Computed values

Crystal	Symmetry	System	Functional	Volume [Å³/atom]	measured
AuAg3	Pmm2, no. 25	-	PBEsol	16.7	-
C2H5NO2	P1, no. 1	at 4 GPa	CHGNet 0.3.0+D3(BJ) (machine-learned potential)	6.7	C2H5NO2 (P1) at ambient pressure: volume = 7.68 Å³/atom (100 K, diffraction)